an IrAgCs₂Cl₆(110) slab (space group No. 225) (7.1 Å slab) was studied in optB88-vdW, where its electron affinity equals 4.9 eV.
Within DFT-PBEsol, a zinc telluride(010) slab (space group No. 59) (13.2 Å slab) is found to have an electron affinity of 3.5 eV. Experimentally, ZnTe (F-43m) has an electron affinity of 3.53 eV.
Within DFT-r2SCAN, an In₄N₃As(112̄0) slab (space group No. 156) (3.7 Å slab) is found to have an electron affinity of 3.9 eV.
a Tl₂MgSiSe₄(100) slab (space group No. 121) (7.9 Å slab) was studied in DFT-HSE06, where its electron affinity equals 4.8 eV.